Computed values

| compound | space group | system | measured | theory | remark | result |
|---|---|---|---|---|---|---|
| NbWSe4 | C2/m | two-dimensional crystal, 2 layers | - | rev-vdW-DF2 | - | electronic density of states near the Fermi level (within about 0.2 eV) 0.561 states/eV per atom |
| ordered InAs0.5Sb0.5 | P3m1 | neutral antisite In on the Sb sublattice, under +1% of biaxial strain in the (0001) plane, 36-atom cell, from the pure elements | - | MACE-MPA-0+D3(BJ) (machine-learned potential) | - | defect formation energy 1.03 eV |
| L10 NiFe | P4/mmm | - | Fe0.5Ni0.5 (alloy, Fm-3m): saturation moment per atom = 1.69 μB (experimental value quoted from Swartzendruber et al.) | WC | - | net magnetization 1.58 μB per atom |
| 3R-WS2 | R3m | sheet, 1 layer | WS2 (R3m): ionisation energy = 5.74 eV (film, 1 layer) | DFT-PBEsol | - | ionisation energy 5.62 eV |
| Ni2Pd2Pt2Si3 | Amm2 | - | - | WC | doubtful: it includes the strain energy of another functional's geometry | energy relative to the composition-weighted average of Pd4Pt2Si3 and Ni4Pt2Si3 in their Amm2 forms 47.55 meV/atom |
| Mg2CdPbF8 | I4/mmm | - | - | DFT-PBEsol | doubtful: the cell and its end members may not have kept one structure | energy relative to the composition-weighted average of MgCdF4 and MgPbF4 in their P4/mmm forms 11.72 meV/atom |
| SiGe | Cm | (010) surface, 7.9 Å film, hydrogen-capped | - | HSEsol | - | electron affinity 3.27 eV |
| CoCdAs | P4/nmm | (100) face, 6.0 Å film | - | DFT-PBEsol | - | average distance from each atom to its closest neighbor 2.456 Å; vertical distance between the film's topmost and bottommost nuclei 4.452 Å; separation of the closest pair of atoms 2.244 Å |
| ordered Hf0.5Ti0.5N | P4/nmm | (100) face, 9.4 Å film | - | rev-vdW-DF2 | - | work function φ 3.72 eV |
| ordered Ge0.25Si0.75O2 | Cmmm | - | - | DFT-r2SCAN | - | calculated minimum direct band gap 4.334 eV |
| TiPBr | P3m1 | - | - | DFT (LDA) | doubtful: it includes the strain energy of another functional's geometry | formation enthalpy -0.98 eV atom⁻¹ |
| ordered NbAs0.5P0.5 | Imm2 | neutral antisite As on the Nb sublattice (next to 2 As and 4 P), 36-atom cell | - | DFT-r2SCAN | - | average outward displacement of the defect's nearest neighbors 0.056 Å; displacement d_max of the most displaced host atom 0.110 Å |